Simulation summary

According to MS0, BaCaTe4 (P4/nbm) has a cell volume per atom of 35.5 Å³/atom.
At the DFT (LDA) level, Al3Ge2MnY3 (P-62m) shows a cell volume per atom of 18.5 Å³/atom.
According to MACE-MPA-0 (machine-learned potential), La8S3Sb5 (R-3m) has a cell volume per atom of 31.4 Å³/atom.
At the DFT (r2SCAN) level, NiPtSi2 (P21/m) shows a cell volume per atom of 13.5 Å³/atom.
At the PET-MAD-S 1.6 (machine-learned potential) level, Cu2Mg2Sn2Sr (R-3m) shows a cell volume per atom of 22.2 Å³/atom.
At the SevenNet-0 (machine-learned potential) level, Ca2SSe3Sr4Te2 (C2/m) shows a cell volume per atom of 31.6 Å³/atom.
In experiments on AlCl3 (C2/m), the volume is 22.09 Å³/atom (diffraction). According to DFT (LDA), AlCl3 (R-3) has a cell volume per atom of 20.6 Å³/atom.
At the DFT (r2SCAN) level, CoPTe (P213) shows a cell volume per atom of 16.5 Å³/atom.
At the DFT (PBEsol) level, HfPt6Ag (P4/mmm) shows a cell volume per atom of 15.5 Å³/atom.
At the SevenNet-l3i5+D3(BJ) (machine-learned potential) level, Br6Ca2Pb (C2/m) shows a cell volume per atom of 33.1 Å³/atom.
At the PET-MAD-S 1.6 (machine-learned potential) level, La2Pt2In (P4/mbm) shows a cell volume per atom of 24.8 Å³/atom.
According to rVV10, GeInTe (C2/m) has a cell volume per atom of 32.7 Å³/atom.
At the DFT (r2SCAN) level, Ag2Ge3HgYb3 (Amm2) shows a cell volume per atom of 21.1 Å³/atom.
According to hybrid DFT (HSE06), CdHg3MgS5 (R3m) has a cell volume per atom of 25.2 Å³/atom.
According to DFT (PBEsol), LiAl2Pt3Pd6 (C2/m) has a cell volume per atom of 14.2 Å³/atom.
According to MACE-MPA-0 (machine-learned potential), MgLaInSiO6 (I-4) has a cell volume per atom of 10.9 Å³/atom.
According to SevenNet-l3i5 (machine-learned potential), Cs2Zn3Cd5P2As4 (Fmm2) has a cell volume per atom of 26.4 Å³/atom.
At the r²SCAN+D3(BJ) level, Nb3PdS6 (R-3) shows a cell volume per atom of 18.1 Å³/atom.
According to vdW-DF2, HfO4Sn (Cmmm) has a cell volume per atom of 13.2 Å³/atom.
According to PET-MAD-S 1.6 (machine-learned potential), Cu2Au2InSb (Imm2) has a cell volume per atom of 18.0 Å³/atom.
According to hybrid DFT (HSE06), B2MgS4 (I4/m) has a cell volume per atom of 17.5 Å³/atom.
According to SevenNet-0 (machine-learned potential), BiO4Ti (Cmcm) has a cell volume per atom of 13.6 Å³/atom.
At the MS1 level, AgSbSe3Sr (P21/m) shows a cell volume per atom of 27.0 Å³/atom.
According to HSE06+D3, Bi4Cl4S2SeTe (Cm) has a cell volume per atom of 30.5 Å³/atom.